DFT results

formula; space group; system; theory; electron work function [eV]; observed
tetragonal V4SrN4; I4/m; (120) surface plane; r²SCAN; 2.52; -
cubic Fe3Mn; Fm-3m; (210) surface plane; r²SCAN; 4.02; -
orthorhombic InFe2Th2; Cmmm; (010) surface plane; r²SCAN; 3.81; -
α-Rh2As; -; (210) surface plane; r²SCAN; 4.85; -
hexagonal vanadium nitride; P63/mmc; (10-10) surface plane; r²SCAN; 3.58; VN (Fm-3m): work function = 3.56 eV
β-Mn-type Al2Mo3C; -; (110) surface plane; r²SCAN; 4.35; -
α-Ta3P; -; (110) surface plane; r²SCAN; 3.49; -
orthorhombic Mn2MoB4; Immm; (101) surface plane; r²SCAN; 4.73; -
NbMn2; I4/mmm; (101) surface; r2SCAN+rVV10; 4.01; -
ScPtZn2; Fm-3m; (211) surface; r²SCAN; 4.07; -
hexagonal Zr2TeBr2; P63/mmc; (0001) surface plane; r2SCAN+D4; 3.57; -
orthorhombic RuFeY; Imma; (101) surface plane; r²SCAN; 3.05; -
MnAl3; I4/mmm; (111) surface; r²SCAN; 4.24; -
Ti2Ni9Si; R-3m; (02-21) surface, no spin; r²SCAN; 4.65; -
L10 NiPt; P4/mmm; (201) surface; r²SCAN; 4.78; -
Ta2IrSi; P42/n; (100) surface; r²SCAN; 4.70; -
trigonal FeNb2; P-3m1; (10-14) surface plane; r²SCAN; 3.85; -
tetragonal NbGeAs; P4/nmm; (001) surface plane; r²SCAN; 5.21; -
Zr2Nb4Mn7; R-3m; (10-11) surface; r²SCAN; 3.96; -
CoPd6AuSe4S4; P-4; (100) surface; GGA-PBEsol; 5.12; -
tetragonal PdNi8; I4/mmm; (211) surface plane; r²SCAN; 4.45; -
orthorhombic BiHgLi; Pnma; (100) surface plane; r2SCAN+D4; 3.86; -
β-molybdenum monoboride; Cmcm; (010) surface plane; r²SCAN; 4.60; -
monoclinic Co4Fe3; C2/m; (11-1) surface plane; r²SCAN; 4.13; -
paramontroseite vanadium dioxide; Pnma; (001) surface plane; r²SCAN; 5.73; VO2 (P21/c): work function = 4.81 eV
cubic Laves phase Ni2Ce; -; (311) surface plane, non-spin-polarized; r²SCAN; 3.02; -
trigonal Mo3VMgN6; P-31m; (11-23) surface plane; r²SCAN; 4.74; -
monoclinic Fe6SiB; P21/m; (110) surface plane; r²SCAN; 4.65; -
monoclinic V2K2S5; C2/c; (010) surface plane; r2SCAN+rVV10; 4.60; -
orthorhombic nickel ditelluride; Pnnm; (120) surface plane, non-spin-polarized; r2SCAN+rVV10; 4.81; NiTe2 (P-3m1): work function = 4.5 eV (single crystal, (0001) face, 300 K, low-energy cutoff in two-photon photoemission)
Co2ZnSi; P4/mmm; (110) surface; r²SCAN; 4.64; -
monoclinic iron monoaluminide; P21/m; (010) surface plane; r²SCAN; 4.57; -